Calculated properties

formula	space group	system	experiment	functional	remark	result
O5 Sb1 Ta1	I4mm	at a pressure of 6 GPa	-	DFT (PBEsol)	-	lattice constant a 5.274 Å; lattice constant c 8.917 Å; density 5.125 g/cm³; mean distance to the nearest neighbour 1.877 Å; shortest distance from Ta to its first shell of neighbours 1.824 Å; longest distance from Ta to its first shell of neighbours 1.904 Å
Cd4 S1 Se1 Te2	Pm	(001) biaxial strain, ε = -1.2%	-	DFT (PBEsol)	-	lattice constant a 7.122 Å; lattice constant b 4.348 Å; lattice constant c 7.721 Å; density 5.667 g/cm³; mean distance to the nearest neighbour 2.619 Å; shortest distance from Cd to its first shell of neighbours 2.516 Å
ordered Ge0.5Si0.5C	P3m1	P3m1 atomic arrangement with 38% mixed pairs	-	LAK	doubtful: it includes the strain energy of another functional's geometry	energy relative to the P3m1 order with 25% unlike pairs -4.290 meV/atom
Al1 Ni2	P-3m1	-	-	DFT (PBEsol)	-	density of states within about 0.2 eV of the Fermi level 0.563 states/eV per atom
Cd1 Cl6 Ti1	-	atomically thin sheet, biaxial strain ε_∥ = +0.8%	-	DFT (PBE)	-	computed band gap 2.06 eV
face-centered cubic thallium metal	-	-	-	CHGNet 0.3.0 (machine-learned potential)	-	energy relative to the hcp structure 0.23 meV/atom
Na2O (disodium oxide)	Pn-3m	with the lattice vectors of Ag2O	-	DFT (r2SCAN)	-	computed smallest direct gap 1.177 eV
fcc Ir	Fm-3m	at 12 GPa	-	DFT (PBEsol)	-	density of states within about 0.2 eV of the Fermi level 0.868 states/eV per atom; mean Fermi velocity 8.280 10⁵ m/s
Fe2 O4 Pb1	Cc	-	-	WC	-	largest spin moment on one atom 3.449 μB
Mo1 N1 W1	Imma	[100]–[001] shear strain: +1.5%	-	PET-OMat-S (machine-learned potential)	-	energy relative to the unstrained cell 1.156 meV/atom; shear stress 1.906 GPa
Ag (elemental silver)	Im-3m	-	-	DFT (PBEsol)	-	mean Fermi velocity 13.76 10⁵ m/s; elastic constant C11 108.1 GPa; elastic constant C12 118.9 GPa; elastic constant C44 68.55 GPa
Co12 Hf2 P7	P-6	moments aligned ferromagnetically	-	DFT (PBEsol)	-	net magnetic moment 0.19 μB/atom
C1 Ge3	P-4m2	(110) biaxial strain, ε = +1.2%	-	GFN1-xTB (tight binding)	-	density of states within about 0.2 eV of the Fermi level 0.019 states/eV per atom; energy relative to the unstrained cell 2.562 meV/atom; mean in-plane stress, positive in tension 1.798 GPa
PbZrO3 (lead zirconium oxide)	Amm2	-	a = 4.134, b = 5.89, c = 5.897 Å (diffraction, on the paper's own axes); PbZrO3 (Pbam): density = 8.3 g/cm³	DFT (PBE)	-	lattice constant a 4.163 Å; lattice constant b 5.920 Å; lattice constant c 6.073 Å; density 7.687 g/cm³; mean distance to the nearest neighbour 2.113 Å
MgZn5S6	R3	-	-	DFT (PBEsol)	-	density 3.802 g/cm³; mean distance to the nearest neighbour 2.330 Å; lattice constant a 6.622 Å; lattice constant c 18.75 Å; mean distance from the S site to its 4 nearest neighbours 2.343 Å
S1 Se1 Sn1	P2_1/m	-	-	GW (G0W0 from PBE)	-	computed smallest direct gap 1.387 eV
ferroelectric LiNbO3	R3c	-	-	DFT (PBEsol)	doubtful: it includes the strain energy of another functional's geometry	energy relative to the R-3c structure -32.74 meV/atom
In4 S1 Se2 Te1	Cm	-	-	PET-OMat-S (machine-learned potential)	without LO-TO splitting	highest zone-center phonon frequency 284 cm-1
Al1 N3 Nb1 W1	P-62m	-	-	DFT (PBE)	-	density 8.802 g/cm³; mean distance to the nearest neighbour 1.960 Å; lattice constant a 5.057 Å; lattice constant c 5.891 Å
ScAlO3 (scandium aluminate)	R3c	-	ScAlO3 (orthorhombic perovskite, Pnma): bulk modulus = 232 GPa (298 K)	MACE-MPA-0+D3(BJ) (machine-learned potential)	-	bulk modulus 183 GPa
ordered Sc0.5Al0.5N	P3m1	at a pressure of 5 GPa	-	DFT (r2SCAN)	doubtful	mean electron effective mass 0.78 m_e
O6 Si2 Zr1	C222	(001) biaxial strain, ε = +3%	-	DFT (PBEsol)	-	computed smallest direct gap 5.033 eV
Al1 Ba2 Se6 Ta1	P4/mmm	-	-	DFT (PBE)	-	density of states within about 0.2 eV of the Fermi level 0.221 states/eV per atom
ZnSnAs2 (zinc tin arsenide)	P-4m2	-	-	PBE+D3(BJ)	-	energy relative to the P3m1 structure -43.06 meV/atom